Simulation summary

With M06-SX, we obtain for Hg_Zn in hexagonal zinc telluride ZnTe (#181) (16.7% Hg substitution) a computed widest DOS gap near the Fermi level E_F of 1.368 eV and a computed energy gap between occupied and unoccupied states of 1.368 eV. When undoped ZnTe (F-43m) is measured, the band gap is 2.26 eV. Calculations on Cu2HgGeTe2S2 (Fmm2) with hybrid DFT (HSE06) (remark: doubtful: it includes the strain energy of another functional's geometry) yield a ΔH_mix relative to Cu2HgGeS4 (I-42m) and Cu2HgGeTe4 (I-42m) of 47.14 meV atom⁻¹. With DFT (r2SCAN), we obtain for the (100) surface of NiBi (Cmcm) (5.5 Å film) an E_vac − E_F of 4.17 eV. With PET-OMat-S (machine-learned potential), we obtain for trigonal intermetallic Ag4AlGa (#150) an average volume per atom of 17.1 Å³ per atom.